Calculations on CaCuO2 in P4/mmm with DFT (r2SCAN) yield a compression modulus of 137 GPa. In the lab, CaCuO2 (P4/mmm) shows a bulk modulus of 96 GPa.

Calculations on ordered Hf0.5Ti0.5Ge in #51 (+1.2% biaxial strain parallel to (001)) with DFT-PBEsol yield a DOS near EF (about ±0.2 eV) of 0.500 states/eV per atom, a strain-induced change in total energy of 3.622 meV/atom and a mean biaxial stress (tension positive) of 2.689 GPa.

With DFT (r2SCAN), we obtain for TiTaN2 in #156 (+0.8% biaxial strain parallel to (0001)) a calculated bandgap of 0.00 eV.

Calculations on WMo2CrN4 in #156 with MACE-MPA-0 (machine-learned potential) yield a stiffness matrix element C44 of 184.1 GPa, an isotropic Poisson ratio (VRH) of 0.302, a polycrystalline longitudinal elastic wave velocity vl of 7.959 km/s, an isotropic aggregate VS of 4.235 km/s and a Debye characteristic temperature from elastic data of 661.1 K.

With PET-MAD-S 1.6 (machine-learned potential), we obtain for InSb3Se2Te4 in #8 a Hill-averaged shear modulus GH of 13.80 GPa and a modulus of elasticity (Hill average) of 34.85 GPa.

Calculations on GeBiGaSe4 in #119 with DFT-PBEsol yield a mean atomic volume of 24.0 Å3/atom.

Calculations on zinc-blende GaAs in F-43m (+3% biaxial strain in the (001) plane) with DFT (r2SCAN) yield a calculated bandgap of 0.48 eV. As measured, unstrained GaAs (F-43m) has a band gap of 1.42 eV (300 K).

Calculations on CdZnSe2 in P3m1 with DFT (LDA) (remark: without LO-TO splitting) yield a highest Γ-point phonon frequency of 220 1/cm.

Calculations on ordered Sn0.2Si0.8 in #12 (lattice fixed to that of GeSi4) with RPBE yield a DOS near EF (about ±0.2 eV) of 0.069 states/eV per atom.

With DFT-PBEsol, we obtain for Co in Fm-3m (spins ferromagnetic) a unit-cell parameter a of 3.462 Å, a theoretical density of 9.433 g/cm³ and a mean nearest-neighbor separation of 2.448 Å. When Co (fcc, Fm-3m) is measured, a = 3.54 Å (298 K) and the density is 8.8 g/cm³ (298 K).

With SevenNet-0 (machine-learned potential), we obtain for EuZn2Ge2 in #139 a mean atomic volume of 20.3 Å3/atom.

Calculations on GaAlO3 in #161 (-1% biaxial strain parallel to (0001)) with DFT-PBE yield a mh* (harmonic average over directions) of 1.465 mₑ.

Calculations on Mg2ZnO3 in #164 (uniaxial [0001] strain of +2%, laterally clamped) with rigid-ion Morse (force field) yield a strain-induced change in total energy of 3.700 meV/atom and a σ_uniaxial (tensile > 0) of 6.276 GPa.

With SCAN, we obtain for cubic perovskite LaAlO3 (+3% biaxial strain parallel to (110)) a strain-induced change in total energy of 26.06 meV/atom and a mean biaxial stress (tension positive) of 12.56 GPa.

With DFT-PBE, we obtain for AlN in #194 a relative energy vs. the wurtzite polymorph of 330.8 meV/atom.

With DFT-PBE, we obtain for wurtzite InSb a theoretical density of 5.382 g/cm³, a mean nearest-neighbor separation of 2.870 Å, a unit-cell parameter a of 4.678 Å, a lattice parameter c of 7.702 Å and an average of the 4 shortest interatomic distances from the Sb site of 2.873 Å. In the lab, InSb (F-43m) shows a density of 5.77 g/cm³ (300 K). In the lab, InSb (P63mc) shows a = 4.571, c = 7.522 Å (nanostructure, X-ray diffraction).

Calculations on LaMn3Ga2 in #191 with DFT-PBE yield a unit-cell parameter a of 9.260 Å and a lattice parameter c of 4.219 Å.

With PBE+D3, we obtain for Sb2O2BrI in #99 (remark: without LO-TO splitting) a highest Γ-point phonon frequency of 445 1/cm.

Calculations on a two-dimensional structure of As2Br2ClI3 with PET-MAD-S 1.6 (machine-learned potential) yield a ΔHf of -0.48 eV/atom.

Calculations on NaCuNb2O6 in #146 with MACE-MPA-0 (machine-learned potential) (remark: without LO-TO splitting) yield a highest Γ-point phonon frequency of 818 1/cm.

Calculations on a sheet of GeS with DFT-PBEsol yield a conduction band minimum below the vacuum level of 3.29 eV.

With PBE0@PBE, we obtain for Ge3Sb2S3Te3 in #8 (+1.5% biaxial strain in (100), no Poisson relaxation) a calculated minimum vertical band gap of 1.517 eV.

With PET-MAD-S 1.6+D3(BJ) (machine-learned potential), we obtain for AgLiSb2F12 in R-3m a mean atomic volume of 16.9 Å3/atom.

With DFT-PBE, we obtain for Fe2Co3Ni3 in #115 (-2.4% biaxial strain parallel to (001)) a mean atomic volume of 10.9 Å3/atom.